Benchmark for C8H7BrO2Ru (P-1)

Volume
- calculated, r²SCAN+rVV10: 11.64 Å³/atom
- calculated, vdW-DF2: 12.53 Å³/atom
- calculated, r²SCAN+D3(BJ): 11.85 Å³/atom
- calculated, HSE06+D3(BJ): 12.08 Å³/atom
- calculated, rVV10: 11.82 Å³/atom
- calculated, PET-MAD-S 1.6+D3(BJ) (machine-learned potential): 11.8 Å³/atom
- lab: 12.71 Å³/atom (298 K, diffraction)